First-principles data

Sr₂Mn₂OTe₂F₂ (space group No. 139), -0.5% uniaxial strain along [110] by HSE06 hybrid DFT (remark: without LO-TO splitting) -> highest zone-center phonon 367 cm⁻¹
BaZnPt₂O₆ (space group No. 38) by MACE-MPA-0 (machine-learned potential) -> volume 12.7 Å³ per atom
AsSBr (space group P-1) by DD-r2SCANH -> computed smallest direct gap 2.304 eV
Rb₂NaNbSe₄ (space group No. 121) by SevenNet-0 (machine-learned potential) -> lowest optical phonon at the zone centre (negative if imaginary) 33.06 cm⁻¹
TaRu₅Si₄ (space group No. 123), +1.5% biaxial strain in the (110) plane by DFT-LDA (remark: doubtful) -> energy relative to the unstrained cell 7.258 meV/atom
YScSe2 (space group R3m) by r2SCAN meta-GGA -> resistivity times mean free path, ρλ (along c) 66.74 10⁻¹⁶ Ω m²
Mg₂Sc₂Cu (space group No. 139), -0.5% uniaxial strain along [100] by r2SCAN meta-GGA -> density of states within about 0.2 eV of the Fermi level 0.645 states/eV per atom
ZrCu₄Al (space group No. 216) by DFT-LDA -> density of states within about 0.2 eV of the Fermi level 0.597 states/eV per atom
VWGe₂Si₂ (space group No. 99) by DFT (PBEsol) -> resistivity times mean free path, ρλ (in the basal plane) 15.23 10⁻¹⁶ Ω m², resistivity times mean free path, ρλ (along c) 53.92 10⁻¹⁶ Ω m², Poisson's ratio (Hill average) 0.179, longitudinal speed of sound in a polycrystal 6.631 km/s, transverse speed of sound in a polycrystal 4.144 km/s, elastic Debye temperature 567.1 K
LaNiZnSi (space group R3m) by DFT (PBEsol) -> computed band gap 0.00 eV
Al₄AsSb₃ (space group No. 115) by DFT (PBEsol) -> hole mass (harmonic mean over directions) 0.181 m_e, shear modulus (Hill average) 30.64 GPa, Young's modulus (Hill average) 78.07 GPa, elastic constant C11 104.7 GPa, elastic constant C12 25.27 GPa
MgZn₃Se₄ (space group No. 215) by r2SCAN meta-GGA -> hole mass (harmonic mean over directions) 0.340 m_e
Hf2ZrS2Se4 (space group C2/m) by r2SCAN+D3(BJ) -> mean distance from Se to its 3 nearest neighbours 2.678 Å
SrNi (space group No. 194) by r2SCAN meta-GGA -> volume 24.9 Å³ per atom
B₄NP₂As (space group No. 6) by GFN1-xTB (tight binding) (remark: without LO-TO splitting) -> highest zone-center phonon 857 cm⁻¹
Zr₃TiO₈ (space group No. 215), -1.6% biaxial strain in the (001) plane by DFT (PBEsol) (remark: without LO-TO splitting) -> highest zone-center phonon 739 cm⁻¹
Cu2In2S3Te (space group C2), +3.6% shear strain between [100] and [010] by HSE06 hybrid DFT -> computed band gap 1.12 eV
Mg₃PI₃ (space group No. 6) by r2SCAN meta-GGA (remark: doubtful) -> hole mass (harmonic mean over directions) 0.699 m_e
Mg₃CdO₄ (space group No. 65), at 10 GPa by DFT (PBEsol) -> lowest optical phonon at the zone centre (negative if imaginary) 159.8 cm⁻¹, mean lattice thermal conductivity at 300 K 13.97 W/(m K), mean lattice thermal conductivity at 300 K with a single isotope of each element 14.58 W/(m K)
In₇PAs₄Sb₂ (space group No. 160) by DFT (PBEsol) -> volume 29.6 Å³ per atom
Mg₂TaN₃ (space group No. 15) by HISS+SOC -> computed band gap 3.22 eV
Sc₃RuPt₂ (space group No. 12) by DFT (PBEsol) -> volume 16.7 Å³ per atom
CaAl₂Te₄ (space group No. 97) by r2SCAN meta-GGA -> formation energy -0.91 eV per atom
Cu₂ZnPbSe₄ (space group No. 82), at 2 GPa by r2SCAN-L -> computed band gap 0.00 eV
MgAg₂SnTe₄ (space group No. 82) by HSE06 hybrid DFT (remark: without LO-TO splitting) -> highest zone-center phonon 245 cm⁻¹
LaNbO4 (space group I41/a), +1.6% biaxial strain in the (001) plane, other dimensions held by r2SCAN+SOC -> energy relative to the unstrained cell 6.789 meV/atom, mean in-plane stress, positive in tension 4.606 GPa
BaPtSe6 (space group P-1) by r2SCAN meta-GGA -> formation energy -0.64 eV per atom
lithium hydrogen fluoride (space group No. 166) by HSE06 hybrid DFT -> computed band gap 10.68 eV
Ba₃SeTe₂ (space group No. 71) by r2SCAN meta-GGA (remark: without LO-TO splitting) -> highest zone-center phonon 111 cm⁻¹
diindium trisulfide (space group No. 12) by vdW-DF-cx -> computed band gap 0.95 eV; vs measured: In2S3 (I41/amd): band gap = 2.12 eV (powder, optical characterisation)
mercury monoxide (space group No. 160) by DFT-LDA (remark: doubtful: it includes the strain energy of another functional's geometry) -> formation energy -0.42 eV per atom; vs measured: HgO (Pnma): formation enthalpy = -90.8 kJ/mol (298 K)
chalcopyrite CdSiSb₂ by DFT (PBEsol) -> volume 29.9 Å³ per atom